crystal & symmetry & system & theory & remark & result & measured \\
\hline
GeSb2Se4 & - & isolated sheet & LDA & doubtful & electron affinity χ 4.80 eV & - \\
TaW2 & Fmmm, No. 69 & - & PBE & - & DOS within ~0.4 eV of E_F 0.477 states/eV per atom & - \\
Ir2Au3 & Immm, No. 71 & - & PBE & - & DOS within ~0.4 eV of E_F 1.141 states/eV per atom & - \\
M-type LuTaO4 & C2/c, No. 15 & - & PBE & - & unit-cell parameter a 6.939 Å; lattice parameter b 10.88 Å; cell length c 5.050 Å; density ρ 9.700 g/cm3; average nearest-neighbour interatomic distance 1.968 Å; angle β between the conventional lattice vectors a and c 131.1 deg & LuTaO4 (phase not stated): density = 9.75 g/cm³ \\
NbS2 & - & sheet, two layers, parallel, S over S & PBE+D3(BJ) & - & workfunction 6.10 eV & - \\
YTiC4 & Pmmm, No. 47 & - & PBEsol & - & density ρ 5.501 g/cm3; average nearest-neighbour interatomic distance 1.843 Å; unit-cell parameter a 2.672 Å; lattice parameter b 3.430 Å; cell length c 6.087 Å; average bond length from Ti to its 12 closest atoms 2.299 Å & - \\
ScBN2 & P3m1, No. 156 & - & PBEsol & - & unit-cell parameter a 3.044 Å; cell length c 4.980 Å; density ρ 3.481 g/cm3; average nearest-neighbour interatomic distance 1.688 Å; average bond length from Sc to its 4 closest atoms 2.008 Å & - \\
PdBr2 & R-3m, No. 166 & - & r2SCAN+rVV10 & doubtful & DOS within ~0.4 eV of E_F 1.361 states/eV per atom & - \\
L10 PtFe & P4/mmm & - & LDA (VWN) & - & DOS within ~0.4 eV of E_F 0.854 states/eV per atom; spin polarization near E_F -35.51 %; max. atomic spin moment m_s 2.882 μB & ordered moment = 2.8 μB (for Fe, by neutron diffraction, on a bulk sample) \\
Sr4TeSe3 & Pm-3m, No. 221 & - & PBE & - & m_h* (harmonic average over directions) 0.406 m_0 & - \\
rock-salt AgCl & Fm-3m, No. 225 & - & PBEsol & - & E_f -0.42 eV/atom & formation enthalpy = -127 kJ/mol (cubic, 298 K) \\
Al2PAs & R3m & - & PBEsol & - & m_h* (harmonic average over directions) 0.279 m_0; VRH shear modulus G 42.54 GPa; Hill-averaged Young's modulus 108.2 GPa; elastic stiffness coefficient c11 144.3 GPa; elastic stiffness coefficient c12 51.20 GPa; elastic stiffness coefficient c13 42.18 GPa & - \\